First-principles data

r2SCAN+SOC run on tetragonal ScZrSi2Sb2 (P4mm) finished: average volume per atom = 21 A^3/atom
HSE06 run on B19 TiAu martensite finished: average volume per atom = 17 A^3/atom [observed: TiAu (Pm-3m): volume 17.23 Å³/atom (diffraction)]
rev-vdW-DF2 run on tetragonal Zr2TaRh (P4/mmm) finished: average volume per atom = 19 A^3/atom
MS-B86bl run on tetragonal LiAg2SO4F (P-42m) finished: average volume per atom = 14 A^3/atom